tetragonal Au₂InO₄ [I4₁/a] by r2SCAN meta-GGA → density 11.00 g/cc, avg. NN distance r_NN 2.097 Å, a 5.846 Å, lattice constant c 10.12 Å, Au-site bond length averaged over the 4 nearest neighbours 2.083 Å
orthorhombic IrCu₂ [Immm] by r2SCAN meta-GGA → density 14.01 g/cc, avg. NN distance r_NN 2.538 Å, a 2.538 Å, unit cell dimension b 3.776 Å, lattice constant c 7.899 Å, Cu-site bond length averaged over the 12 nearest neighbours 2.613 Å
orthorhombic Nb₃CN₂ [Amm2] by r2SCAN meta-GGA → density 7.525 g/cc, avg. NN distance r_NN 2.094 Å, a 2.925 Å, unit cell dimension b 9.212 Å, lattice constant c 5.221 Å, d_avg (Nb site to first-shell neighbours) 2.162 Å
Zn2ZrO4 [Pbam] by r2SCAN meta-GGA → density 5.735 g/cc, avg. NN distance r_NN 1.964 Å, a 5.214 Å, unit cell dimension b 9.674 Å, lattice constant c 3.283 Å, Zr-site bond length averaged over the 6 nearest neighbours 2.116 Å
Al2B4AsP3Sb2 [Cm] by HSE06 hybrid DFT → density 4.138 g/cc, avg. NN distance r_NN 2.122 Å, a 19.07 Å, unit cell dimension b 3.616 Å, lattice constant c 6.266 Å, β angle of the conventional unit cell 109.2 °
tetragonal CaNbNO₂ [I4cm] by HSE06 hybrid DFT → density 4.801 g/cc, avg. NN distance r_NN 2.012 Å, a 5.427 Å, lattice constant c 8.408 Å, Ca-site bond length averaged over the 8 nearest neighbours 2.619 Å
BaPtSb [P-6m2] by r2SCAN meta-GGA → density 8.426 g/cc, avg. NN distance r_NN 2.966 Å, a 4.575 Å, lattice constant c 4.938 Å, Sb-site bond length averaged over the 3 nearest neighbours 2.641 Å [lab value: a = 4.535, c = 4.884 Å]
tetragonal CaCdSe₂ [P4/mmm] by r2SCAN meta-GGA → density 5.216 g/cc, avg. NN distance r_NN 2.910 Å, a 4.116 Å, lattice constant c 5.835 Å, Cd-site bond length averaged over the 6 nearest neighbours 2.913 Å
tetragonal LuInOSe₂ [P4/nmm] by DFT (PBEsol) → density 7.616 g/cc, avg. NN distance r_NN 2.450 Å, a 3.874 Å, lattice constant c 13.48 Å, Lu-site bond length averaged over the 4 nearest neighbours 2.210 Å
cubic ordered TaW₀.₅Mo₀.₅ [Fm3̄m] by r2SCAN meta-GGA → density 15.94 g/cc, avg. NN distance r_NN 2.790 Å, a 6.442 Å, Mo-site bond length averaged over the 8 nearest neighbours 2.790 Å
orthorhombic ordered Mg₃In₀.₅Al₀.₅ [Amm2] by r2SCAN meta-GGA → density 2.767 g/cc, avg. NN distance r_NN 3.091 Å, a 5.023 Å, unit cell dimension b 6.348 Å, lattice constant c 10.83 Å, In-site bond length averaged over the 12 nearest neighbours 3.132 Å
trigonal PtPbSbO₆ [P312] by r2SCAN meta-GGA → density 8.519 g/cc, avg. NN distance r_NN 2.044 Å, a 5.284 Å, lattice constant c 4.997 Å, Sb-site bond length averaged over the 6 nearest neighbours 2.003 Å
orthorhombic Ta₂VN₃ [Amm2] by r2SCAN meta-GGA → density 12.48 g/cc, avg. NN distance r_NN 2.163 Å, a 2.816 Å, unit cell dimension b 2.890 Å, lattice constant c 14.87 Å, V-site bond length averaged over the 6 nearest neighbours 2.152 Å
rhombohedral La₃Zn₃SiGe₂ [R32] by r2SCAN meta-GGA → density 6.302 g/cc, avg. NN distance r_NN 2.718 Å, a 7.358 Å, lattice constant c 13.26 Å, mean separation ⟨d⟩ between silicon and its 3 closest neighbors 2.415 Å, mean separation ⟨d⟩ between germanium and its 3 closest neighbors 2.472 Å
hexagonal WTi₃C₄ [P6̄m2] by r2SCAN meta-GGA → density 7.272 g/cc, avg. NN distance r_NN 2.167 Å, a 6.008 Å, lattice constant c 2.742 Å, Ti-site bond length averaged over the 6 nearest neighbours 2.230 Å
rhombohedral K₄ZnBi₂ [R3̄m] by r2SCAN meta-GGA → density 3.384 g/cc, avg. NN distance r_NN 3.176 Å, a 6.089 Å, lattice constant c 29.33 Å, avg. NN distance (Bi) 2.549 Å
cubic SnHfO₃ [Pm3̄m] by r2SCAN meta-GGA → density 8.196 g/cc, avg. NN distance r_NN 2.231 Å, a 4.120 Å, shortest Sn nearest-neighbor distance 2.913 Å
B20 RuGe [P2₁3], uniaxially strained by -1% along [001] by r2SCAN meta-GGA → density 10.12 g/cc, avg. NN distance r_NN 2.447 Å, shortest Ge nearest-neighbour distance 2.447 Å, longest Ge bond length in the first coordination shell 3.033 Å, average Poisson strain 0.370 %
EuOH [R-3m] by DFT (PBEsol) → density 7.092 g/cc, avg. NN distance r_NN 2.300 Å, a 3.819 Å, lattice constant c 18.79 Å, H-site bond length averaged over the 10 nearest neighbours 2.550 Å
triclinic CuNb₂S₅O [P1] by r2SCAN meta-GGA → density 3.683 g/cc, avg. NN distance r_NN 2.164 Å, a 4.939 Å, unit cell dimension b 6.037 Å, lattice constant c 7.497 Å, mean separation ⟨d⟩ between oxygen and its 2 closest neighbors 1.945 Å
monoclinic Na₃TaSe₃S [Cm] by r2SCAN meta-GGA → density 3.473 g/cc, avg. NN distance r_NN 2.509 Å, a 8.940 Å, unit cell dimension b 9.138 Å, lattice constant c 7.457 Å, β angle of the conventional unit cell 125.4 °
orthorhombic CuBiZrS₄ [Imma] by r2SCAN meta-GGA → density 5.231 g/cc, avg. NN distance r_NN 2.437 Å, a 7.524 Å, unit cell dimension b 7.606 Å, lattice constant c 10.92 Å, Zr-site bond length averaged over the 6 nearest neighbours 2.597 Å
triclinic ordered In₂.₅Ga₀.₅NPAs [P1] by r2SCAN meta-GGA → density 5.641 g/cc, avg. NN distance r_NN 2.265 Å, a 6.756 Å, unit cell dimension b 6.761 Å, lattice constant c 6.901 Å, avg. NN distance (Ga) 2.051 Å
monoclinic Ag₂CdGeS₂Te₂ [C2] by HSE06 hybrid DFT → density 5.457 g/cc, avg. NN distance r_NN 2.459 Å, a 13.52 Å, unit cell dimension b 5.977 Å, lattice constant c 5.963 Å, β angle of the conventional unit cell 114.6 °
monoclinic ordered In₀.₂₅Ga₀.₇₅Sb₀.₇₅As₀.₂₅ [Pm] by r2SCAN meta-GGA → density 5.525 g/cc, avg. NN distance r_NN 2.580 Å, a 7.112 Å, unit cell dimension b 4.323 Å, lattice constant c 7.470 Å, β angle of the conventional unit cell 90.12 °
cubic Y₆InSnC₂ [Fm3̄m] by r2SCAN meta-GGA → density 5.578 g/cc, avg. NN distance r_NN 2.654 Å, a 9.802 Å, In-site bond length averaged over the 12 nearest neighbours 3.466 Å
rhombohedral ordered In₀.₆Al₀.₄As₀.₂Sb₀.₈ [R3m] by r2SCAN meta-GGA → density 5.072 g/cc, avg. NN distance r_NN 2.673 Å, a 4.465 Å, lattice constant c 54.65 Å, Al-site bond length averaged over the 4 nearest neighbours 2.673 Å
GeSi [Iba2] by r2SCAN meta-GGA → density 4.268 g/cc, avg. NN distance r_NN 2.368 Å, a 6.789 Å, unit cell dimension b 6.796 Å, lattice constant c 6.794 Å, d_avg (Si site to first-shell neighbours) 2.368 Å
Na2PdO2 [R-3m] by r2SCAN meta-GGA → density 3.780 g/cc, avg. NN distance r_NN 2.237 Å, a 3.390 Å, lattice constant c 24.42 Å, Pd-site bond length averaged over the 6 nearest neighbours 2.185 Å [lab value: Na2PdO2 (orthorhombic): density = 4.6 g/cm³ (X-ray density, X-ray diffraction)]
cubic ordered HgS₀.₂₅Se₀.₇₅ [P4̄3m] by r2SCAN meta-GGA → density 7.728 g/cc, avg. NN distance r_NN 2.622 Å, a 6.129 Å, Hg-site bond length averaged over the 4 nearest neighbours 2.654 Å
trigonal InGa₅Sb₅As [P3m1] by r2SCAN meta-GGA → density 5.501 g/cc, avg. NN distance r_NN 2.624 Å, a 4.335 Å, lattice constant c 21.28 Å, Sb-site bond length averaged over the 4 nearest neighbours 2.677 Å
orthorhombic ordered Si₀.₅Ge₀.₅O₂ [P2₁2₁2] by r2SCAN meta-GGA → density 5.446 g/cc, avg. NN distance r_NN 1.801 Å, a 4.185 Å, unit cell dimension b 4.628 Å, lattice constant c 5.187 Å, Si-site bond length averaged over the 6 nearest neighbours 1.801 Å